Calculated properties

Cu<sub>3</sub>Ba<sub>2</sub>ScO<sub>7</sub> (Pmmm) was studied in GGA-PBEsol, where its calculated E<sub>gap</sub> equals 0.0 eV.
In3GaSbBi3 (Pmm2) (-0.5% uniaxial strain along [100]) was studied in GGA-PBEsol, where its E(ε) − E(0) equals 0.085 meV per atom and its stress along the uniaxial loading direction (positive for tension) equals -0.201 GPa.
Within r²SCAN, NbNaN<sub>2</sub> (R-3m) (+3% (0001) biaxial strain) is found to have a length of lattice vector a of 3.219 Å, a lattice parameter c of 16.66 Å, a theoretical density of 4.797 g/cm³, a mean nearest-neighbour (NN) spacing of 2.237 Å, a shortest bond length from Na to its first coordination sphere of 2.530 Å and a distance from sodium to the furthest atom in its first coordination sphere of 2.530 Å. Experimentally, unstrained NbNaN2 (R-3m) has a = 3.144, c = 16.942 Å (single crystal, single-crystal diffraction).
Ni<sub>3</sub>Co<sub>4</sub>Mn (P-4m2) was studied in MACE-MPA-0 (machine-learned potential) (remark: without LO-TO splitting), where its ω<sub>max</sub>(Γ) equals 242 cm-1.
Within RPBE, Re<sub>2</sub>RbO<sub>6</sub> (Fd-3m) is found to have a density of states N(E) averaged over approximately E<sub>F</sub> ± 0.4 eV of 0.548 states/eV per atom, a spin polarization near the Fermi level of 5.74 % and a maximum local spin moment of 0.743 Bohr magnetons.
ordered MoS<sub>1.5</sub>Te<sub>0.5</sub> (P3m1) (under uniaxial strain of +1.5% in the [0001] direction) was studied in LDA, where its mean atomic volume equals 19 Å³/atom.
Mg<sub>2</sub>CdSe<sub>3</sub> (P-3m1) was studied in PET-OMat-S (machine-learned potential), where its lowest optical-branch frequency at the BZ center (negative for an imaginary mode) equals 58.41 cm-1.
RbCr3P5O19 (Cm) was studied in r²SCAN, where its magnetization M equals 0.2 Bohr magnetons per atom.
Within optB88-vdW, GeHf<sub>5</sub>N<sub>8</sub> (Pm) (remark: doubtful) is found to have an electron effective mass m* of 0.44 m_0.
Within PET-OMAD-S (machine-learned potential), MgZn<sub>2</sub>Br<sub>6</sub> (P-3m1) is found to have a formation enthalpy of -0.9 eV/atom.
Within MACE-MPA-0 (machine-learned potential), B<sub>3</sub>Al<sub>2</sub>Sb<sub>5</sub> (C2) is found to have a mean atomic volume of 22 Å³/atom.
AuPb<sub>2</sub> (I4/mcm) was studied in PBE+D3(BJ), where its density of states N(E) averaged over approximately E<sub>F</sub> ± 0.2 eV equals 0.361 states/eV per atom.
CaHg2Sb2 (I4/mmm) was studied in GGA-PBEsol, where its density of states N(E) averaged over approximately E<sub>F</sub> ± 0.2 eV equals 0.474 states/eV per atom.
Within SevenNet-0 (machine-learned potential), Cr2MnAs3 (P-3m1) is found to have a G<sub>H</sub> of 33.30 GPa, a polycrystalline Young's modulus (Hill) of 85.74 GPa, a C<sub>11</sub> of 104.3 GPa, a C<sub>12</sub> of 57.74 GPa, a C<sub>13</sub> of 45.99 GPa and a C<sub>33</sub> of 98.78 GPa.
Within Stillinger-Weber (force field), ordered HgSe<sub>0.75</sub>Te<sub>0.25</sub> (P3m1) (remark: without LO-TO splitting) is found to have an ω<sub>max</sub>(Γ) of 212 cm-1.
AlIn<sub>5</sub>Sb<sub>4</sub>As<sub>2</sub> (Cm) was studied in PET-OMAD-S (machine-learned potential), where its Debye temperature from elastic wave velocities equals 207.2 K.